First-principles data

When BaAs2B2O7 in R32 (on the lattice of BaSb2B2O7) is calculated with DFT-HSE06, the calculated E_g (direct) is 5.532 eV.

When Ir6SiGe in I-42m, tetragonal (+0.75% axial strain in the [001] direction) is calculated with PET-MAD-S 1.6 (machine-learned potential), the lowest zone-centre optic mode frequency (negative when imaginary) is 45.01 cm⁻¹.

We ran PBEsol on HSE06 bands + SOC on BeZnS2 in Pmn2_1, orthorhombic and found that its directionally averaged electron mobility at room temperature is 182.3 cm²/Vs and its hole mobility μ_h at room temperature (averaged over directions) is 52.12 cm²/Vs.

When Cd2Zn3S2Te3 in R3m, rhombohedral (external pressure of 1 GPa) is calculated with DFT-HSE06, the lattice parameter along the a axis is 4.236 Å, the c-axis lattice parameter is 52.22 Å, the density is 5.328 g/cm^3, the average nearest-neighbor distance ⟨d_NN⟩ is 2.546 Å, the shortest Zn–neighbor distance in the first coordination shell is 2.328 Å and the d_max from Zn to its first coordination shell is 2.631 Å.

We ran DFT-PBEsol on NbS in P63/mmc (started as wurtzite) and found that its bulk resistivity × MFP, c direction is 5.344 10⁻¹⁶ Ω m² and its ΔE relative to the NiAs-type structure is 534.9 meV/atom.

When PdPtSi2 in Pmn2_1, orthorhombic is calculated with DFT-r2SCAN, the ρ(300 K) is 18 μΩ·cm.

When molybdenum monoarsenide in P-6m2, hexagonal (keeping the MoP lattice) is calculated with DFT (LDA), the calculated band-gap energy is 0.0 eV.

We ran DFT-r2SCAN on titanium digermanide in Fddd, orthorhombic (keeping the TiSi2 lattice) and found that its EPC constant λ is 0.251 and its 300 K electron mean free path is 14.65 nm.

When RbGaH4 in F-43m, cubic is calculated with DFT-PBEsol, the static dielectric constant κ is 6.

We ran DFT-HSE06 on B4P3Sb in Amm2, orthorhombic (+1.5% axial strain in the [001] direction) and found that its calculated E_g (direct) is 1.293 eV.

When SrCa5S6 in C2/m is calculated with DFT-r2SCAN, the mean distance d_avg of the 6 nearest atoms from the S site is 2.879 Å.

When Ti2ZnSn in I-4m2, tetragonal is calculated with DFT-HSE06, the volume is 17 A^3/atom.

We ran r2SCAN+rVV10 on Sr2CdI6 in C2/m and found that its effective mass of electrons is 0.41 mₑ.

We ran DFT-PBEsol on In2Al5P3As4 in R3m and found that its reciprocal of the direction-averaged inverse hole effective mass is 0.239 mₑ, its G_VRH is 37.33 GPa, its isotropic Young's modulus in the Voigt–Reuss–Hill (VRH) scheme is 95.54 GPa, its elastic tensor component C11 is 129.2 GPa and its elastic tensor component C12 is 47.17 GPa.

We ran SCAN0 on TiAs2O6Br2 in P-3, trigonal (remark: doubtful: the cells may differ in a second way, such as a distortion that only some of them made, so their differences needn't come from the stated change) and found that its calculated band-gap energy is 3.6 eV.

We ran GW (G0W0@PBEsol) on MgZn5Te6 in P3m1 (+1.6% biaxial strain in the (10-10) plane, other dimensions held) and found that its calculated band-gap energy is 2.0 eV.

When GaAl2N3 in P6_3mc, hexagonal (-0.5% equibiaxial strain in (0001)) is calculated with DFT-HSE06, the calculated band-gap energy is 4.6 eV. In the lab, GaAl2N3 (alloy, P63mc) shows a band gap of 4.87 eV (film, optical transmittance and reflectance).

We ran DFT-r2SCAN on In3P2As in Imm2, orthorhombic and found that its volume is 27 A^3/atom.

When H4ZnO2Br2 in C2/m is calculated with DFT-PBEsol, the volume is 15 A^3/atom. Measurements on H4ZnO2Br2 (Immm) find a volume of 15.95 Å³/atom (diffraction).

When HfIr in P4/mmm, tetragonal is calculated with optB88-vdW, the density of electronic states g(E) within roughly 0.2 eV on either side of the Fermi level is 0.791 states/eV per atom and the Fermi-surface average of v_F is 4.854 10⁵ m/s.

We ran MACE-MPA-0 (machine-learned potential) on LiScPtSn in F-43m, cubic (+3% equibiaxial strain in (001)) and found that its volume is 18 A^3/atom.

We ran DFT-r2SCAN on Cd2Si2P3As in C2 and found that its reciprocal of the direction-averaged inverse hole effective mass is 0.259 mₑ and its frequency of the highest optical mode at Γ in the computed cell is 475.0 cm⁻¹.

We ran SevenNet-0 (machine-learned potential) on GaAl3P2As2 in R3m and found that its lowest zone-centre optic mode frequency (negative when imaginary) is 62.28 cm⁻¹.

We ran DFT-HSE06 on CuAl3Sb2Te2 in P-4m2, tetragonal and found that its volume is 29 A^3/atom.